r2SCAN predicts that L12 CrPt3 [Pm-3m] (+0.75% biaxial strain in the (001) plane) has a volume of 15 Å3/atom. Measurements on unstrained CrPt3 (Pm-3m) find a volume of 14.52 Å³/atom (diffraction).
M08-SO gives ordered As₂Se₁.₅Te₁.₅ [Cm, no. 8] (-3% (100) biaxial strain) a calculated band gap of 2.4 eV. Experimentally, unstrained As2Se1.5Te1.5 (alloy, amorphous) has an optical gap of 0.94 eV (optical absorption edge).
HSE06 gives CsRb₃Pb₄I₁₂ [Pm, no. 6] a calculated band gap of 3.1 eV.
r2SCAN gives ordered Sn₀.₅Ge₀.₅O₂ [I4₁md, no. 109] a formation enthalpy of -1.8 eV per atom.
HSE06 predicts that BaCo2F6 [P-31m] (+2.4% uniaxial strain along [11-20]) has a calculated band gap of 5.1 eV.
HISS predicts that CsCO3 [R-3c] (remark: without LO-TO splitting) has a maximum zone-center phonon frequency (no LO-TO splitting) of 1484 cm⁻¹.
OFR2 gives LaBiAl₂O₆ [I4mm, no. 107] (remark: doubtful) a harmonic mean of the directional hole effective masses of 1.126 m0.
LDA predicts that MgIn₂Cl₄ [C2/m, no. 12] (remark: doubtful: it includes the strain energy of another functional's geometry) has a formation enthalpy of -1.4 eV per atom.
HSE06 gives PdInBi [P6₃mc, no. 186] a wavenumber of the lowest-lying optical phonon at the Brillouin zone centre (negative if imaginary) of 34.25 cm⁻¹.
HSE06 gives wolframite InTaO4 [P2/c] (+1% uniaxial strain along [010]) a calculated minimum direct energy gap of 5.534 eV.
DD-r2SCANH predicts that CaIrO3-type magnesium metagermanate has a calculated band gap of 6.3 eV. When MgGeO3 (Pbca) is measured, the optical gap is 5.68 eV (polycrystal, 295 K, diffuse reflectance).
optB88-vdW gives Rb₂LaAgI₆ [P3̄m1, no. 164] a harmonic mean of the directional hole effective masses of 1.029 m0.